## As3 In6 P2 Sb1 (space group Pmm2)
PET-OMAD-S+D3(BJ) (machine-learned potential) results
volume: 27.3 Å³ per atom

## N4 Ta1 Ti1 Zr2 (space group Pmm2)
MS2 results
volume: 11.0 Å³ per atom

## hexagonal trinickel nitride, +1.2% isotropic strain within the (10-10) plane
PET-OMAD-S (machine-learned potential) results
volume: 9.6 Å³ per atom

## ordered In<sub>0.5</sub>Al<sub>0.25</sub>Ga<sub>0.25</sub>Te (space group I-42m)
BEEF-vdW results
volume: 32.8 Å³ per atom

## ordered Sr<sub>0.5</sub>Ca<sub>0.5</sub>O<sub>2</sub> (space group C2), +1.5% isotropic strain within the (001) plane
HSE06 results
volume: 14.3 Å³ per atom

## Au1 Pd4 Sn1 (space group C2/m), [001] axis strained uniaxially by -0.75%
PBEsol results
volume: 15.7 Å³ per atom

## ordered Rb<sub>0.5</sub>Na<sub>0.5</sub>ZnAs (space group P4mm)
HSE06 results
volume: 25.0 Å³ per atom

## indium orthoniobate (space group I-4m2)
PET-OMat-S+D3(BJ) (machine-learned potential) results
volume: 14.3 Å³ per atom
experiment: InNbO4 (P2/c): volume 11.96 Å³/atom (diffraction)